DFT results

- Ge₃N₈Si₃ (Pm), Bi on the Si site (Bi_Si) (site 1 of 3), 1 in 6: PET-OMat-S (machine-learned potential) substitutional energy 7.14 eV
- wurtzite GaN (P63mc), (10-10) surface, 8.3 Å film: LDA electron affinity χ 4.40 eV; vs experiment: electron affinity 4.06 eV ((10-10) face, scanning tunnelling spectroscopy in vacuum)
- GeO₄Si(110) surface (C222₁), 10.0 Å film: HSE06@PBE ionisation energy 9.43 eV
- CdHf₄Pd(100) surface (C2/m), 17.8 Å film: r²SCAN (remark: doubtful: it includes the strain energy of another functional's geometry) specific surface energy 2.87 J/m^2
- HfNbTe₄ (P6̄m2), neutral Cu interstitial (Cuᵢ), 24-atom cell, from the pure elements: MACE-MPA-0 (machine-learned potential) (remark: doubtful: it includes the strain energy of another functional's geometry) formation enthalpy 0.27 eV
- Ge₂O₆Ti(001) surface (C2), 5.8 Å film: RPBE ionisation energy 7.10 eV
- CdTe₂Zn (P4/mmm): r²SCAN mass per unit volume 6.904 g cm⁻³, nearest-neighbor distance averaged over all atoms 2.955 angstrom, mean Cd–neighbor distance (6 nearest neighbors) 2.964 angstrom, mean Zn–neighbor distance (6 nearest neighbors) 2.964 angstrom
- Zr2SiGe (Pmn21): r²SCAN near-Fermi-level density of states (DOS, window half-width ≈ 0.4 eV) 0.284 states/eV per atom
- Ge₆S₂Se₄Sn₃Te₃ (Cm): GLLB-SC (remark: doubtful) hole effective mass m_h* harmonically averaged over directions 0.177 m_0
- PdTiZn₂(110) surface (P4/mmm), 8.5 Å film: PET-OMat-S (machine-learned potential) specific surface energy 1.25 J/m^2
- niobium diantimonide(110) surface (C2/m), 10.0 Å film: PBEsol nearest-neighbor distance averaged over all atoms 2.815 angstrom, distance between the top and bottom atomic planes of the slab 9.036 angstrom, smallest interatomic separation 2.747 angstrom
- gamma-trisilicon tetranitride (Fd3̄m), Ge on the Si site (Ge_Si) (6-fold site), 1 in 12: PBE+D3 (remark: doubtful: it includes the strain energy of another functional's geometry) substitutional energy 3.16 eV
- BiCa₈O₂Sb₃ (Amm2): PBE electron effective mass m* 0.22 m_0
- TiAl2GaO6 (R3): optB88-vdW (remark: doubtful: it includes the strain energy of another functional's geometry) E_form -3.03 eV atom⁻¹
- tungsten mononitride (P6₃mc): rSCAN (remark: doubtful: it includes the strain energy of another functional's geometry) E_form -0.16 eV atom⁻¹; vs experiment: WN (phase not stated): formation enthalpy -24 kJ/mol, or -0.124 eV/atom
- Cl₂P₂TiZr (Pm), free-standing 2D crystal, 3 layers: HSE06 (remark: doubtful: the run may have ended in a false, metastable or unconverged electronic or spin state) computed minimum direct band gap 1.176 eV